[r²SCAN+D4] L12 Cu3Au (space group Pm-3m): a = 3.719 Å [experiment: a = 3.75 Å (L1_2)]
[DFT (PBEsol)] γ-Si3N4 (space group Fd-3m): a = 7.749 Å [experiment: a = 7.738 Å (spinel-type high-pressure modification)]
[DFT (PBEsol)] linnaeite (tricobalt tetrasulfide): a = 9.148 Å [experiment: a = 9.401 Å (linnaeite, spinel type, 298 K, X-ray diffraction)]
[hybrid DFT (HSE06)] vacancy-ordered double perovskite Rb2TeBr6 (space group Fm-3m): a = 10.987 Å [experiment: a = 10.713 Å (X-ray diffraction)]
[DFT (r2SCAN)] CaTa4O11 (space group P6322): a = 6.220 Å, c-axis length = 12.291 Å [experiment: a = 6.217, c = 12.271 Å (diffraction)]
[LAK] orthorhombic barium hydride: a = 6.896 Å, b-axis length = 4.171 Å, c-axis length = 7.956 Å [experiment: a = 6.792, b = 4.168, c = 7.858 Å (diffraction, on the paper's own axes)]
[r²SCAN+rVV10] cubic perovskite thallium manganese chloride (space group Pm-3m): a = 4.964 Å [experiment: a = 5.025 Å (X-ray powder photographs)]
[HSE06+D3] Ba(IO3)2·H2O (space group C2/c): a = 13.078 Å, b-axis length = 7.945 Å, c-axis length = 8.863 Å, lattice parameter β = 130.90 ° [experiment: b = 7.981 Å (single crystal, 295 K, single-crystal X-ray diffraction, on the paper's own axes)]